Q: What does PBEsol give for the Ti-Co-Al compound TiCo5Al4 [#123]?
A: The reflectance at 589 nm is 48.94 %, the n(589 nm) is 3.111, the extinction coefficient k at 589 nm is 2.733, the n(193 nm) is 1.841 and the extinction coefficient k at 193 nm is 2.189.

Q: What does PBEsol give for HfGe2 [Cmcm]?
A: The ΔHf is -0.6 eV/atom.

When CaSnS3 (orthorhombic, Pnma) is measured, the band gap is 1.72 eV (film).
Task: estimate the HSE12+SOC result for the calcium tin sulfide CaSnS3 [#63].
Answer: computed lowest direct bandgap 1.800 eV

Task: estimate the PBEsol result for RbCoO2 [P63/mmc] (remark: doubtful).
Answer: average high-frequency dielectric constant 8.909 and isotropically averaged refractive index n(λ → ∞) 2.985

Task: estimate the TM result for D022 TiAl3 [#139].
Answer: cell volume per atom 15 Å³/atom

Q: What does optB88-vdW give for Ta2TiSi3C6 [#156] (+1% (11-20) biaxial strain)?
A: The computed E_gap is 0.0 eV.

Q: What does r2SCAN give for LuFeNO [#123] (remark: doubtful: the run may have ended in a false, metastable or unconverged electronic or spin state)?
A: The mean density of states in a window of roughly ±0.2 eV centred on EF is 0.404 states/eV per atom, the mean Fermi velocity ⟨vF⟩ is 1.826 10⁵ m/s and the spin polarization near EF is -99.64 %.

Q: What does HSE06 give for the Zr-Ta-Al compound ZrTa2Al4 [#139]?
A: The computed E_gap is 0.0 eV.

In the lab, VI3 (R-3) shows a saturation moment per atom of 0.3 μB (magnetization).
Q: What does r²SCAN+D3(BJ) give for VI3 [C2/m]?
A: The magnetization M is 0.5 μ_B/atom.

Task: estimate the HSE06 result for Ba2ZnAsBi [P21/m] (-3% biaxial strain in the (010) plane, other dimensions held).
Answer: computed lowest direct bandgap 0.749 eV, E_strain 13.61 meV atom⁻¹ and half-trace of the in-plane stress tensor (compression negative) -2.059 GPa

Task: estimate the PET-OMat-S (machine-learned potential) result for the scandium bismuth nitride Sc3BiN [#221].
Answer: cell volume per atom 18 Å³/atom

Measurements on C6H10Cl4N4Pt (P-1) find a = 7.022 Å (293 K, powder X-ray diffraction, on the paper's own axes).
Q: What does HSE06+D3 give for C6H10Cl4N4Pt [#2] (at 1.5 GPa)?
A: The unit-cell edge length a is 6.871 Å, the b is 6.891 Å, the cell length c is 7.116 Å, the ρ_calc is 2.715 g cm⁻³ and the average nearest-neighbor distance ⟨dNN⟩ is 1.270 Å.

Q: What does PBEsol give for the yttrium tungsten copper oxide YW4Cu3O12 [#204]?
A: The Poisson's ratio (Hill) is 0.414.

Task: estimate the rev-vdW-DF2 result for the zirconium platinum selenide ZrPt2Se6 [#12].
Answer: ΔHf -0.7 eV/atom

Task: estimate the r2SCAN result for the hafnium vanadium molybdenum nitride HfVMo2N4 [#156].
Answer: cell volume per atom 10 Å³/atom

Task: estimate the MACE-MPA-0 (machine-learned potential) result for the scandium aluminum phosphide ScAl2P6 [#191] (remark: doubtful: it relaxed to a cell whose proportions differ from the given one's by over 8%).
Answer: cell volume per atom 19 Å³/atom

Task: estimate the WC result for CsRbAs2O5 [#1].
Answer: hole effective mass (harmonic mean over directions) 3.663 mₑ

Q: What does optB88-vdW give for the lutetium scandium oxide LuScO3 [#161] (remark: doubtful)?
A: The CBM effective mass is 2.09 mₑ.

As measured, Fe3Ge (P63/mmc) has a volume of 12.21 Å³/atom (diffraction).
Task: estimate the MS2 result for D03 Fe3Ge.
Answer: cell volume per atom 12 Å³/atom

Q: What does TM give for the Ag-Al-Cd compound Ag10AlCd [#12] (-0.75% (010) biaxial strain)?
A: The computed E_gap is 0.0 eV.

Q: What does MACE-MPA-0 (machine-learned potential) give for WCoGe [Pnma]?
A: The lowest zone-centre optic mode frequency (negative when imaginary) is 63.77 1/cm.

Q: What does LDA give for the potassium ruthenium oxide KRuO3 [#148] (remark: doubtful: it includes the strain energy of another functional's geometry)?
A: The ΔHf is -1.6 eV/atom.

Task: estimate the MACE-MPA-0 (machine-learned potential) result for distorted-rutile NbO2 [#88] (+0.5% (001) biaxial strain).
Answer: E_strain 0.526 meV atom⁻¹ and half-trace of the in-plane stress tensor (compression negative) 1.379 GPa

Task: estimate the r2SCAN result for V2Mn4GeSi [#123] (ordered, space group P4/mmm, 100% unlike pairs) (remark: doubtful).
Answer: magnetization M 0.2 μ_B/atom

Q: What does PBEsol+D3(BJ) give for Zn3STe2 [C222] (-2.25% biaxial strain in the (001) plane, other dimensions held)?
A: The computed E_gap is 0.3 eV.

Task: estimate the PET-OMAD-S (machine-learned potential) result for ScTi3Bi2P2 [P-6m2] (P3m1 order with 28% unlike pairs).
Answer: Debye temperature from elastic wave velocities 318.8 K

Task: estimate the vdW-DF2 result for Zr2Ru3CoSi2Ge [#38].
Answer: mean density of states in a window of roughly ±0.2 eV centred on EF 0.606 states/eV per atom

Task: estimate the PET-OMat-S (machine-learned potential) result for the vanadium niobium boride V2NbB4 [#71].
Answer: bulk modulus K 260 GPa

Q: What does LDA give for VMnAl2 [P4/mmm]?
A: The single-crystal elastic constant C13 is 137.6 GPa, the single-crystal elastic constant C33 is 168.5 GPa, the single-crystal elastic constant C44 is 145.5 GPa, the maximum spin magnetic moment on a single atom is 2.023 μB, the magneto-crystalline anisotropy energy per atom (positive values indicate an easy axis) is 0.074 meV atom⁻¹ and the volumetric magnetocrystalline anisotropy Kmc (positive for easy axis, negative for easy plane) is 0.917 MJ/m³.

Experimentally, SrBr2 (P4/n) has a volume of 32.22 Å³/atom (diffraction).
Q: What does vdW-DF3-opt2 give for the strontium bromide SrBr2 [#194]?
A: The cell volume per atom is 29 Å³/atom.

Q: What does HSE06 give for MgAg2TeSe4 [#74] (+0.5% (010) biaxial strain)?
A: The computed E_gap is 0.0 eV.

Task: estimate the GW (G0W0 from r²SCAN) result for BeZnHg3Te5 [Pm].
Answer: computed E_gap 0.7 eV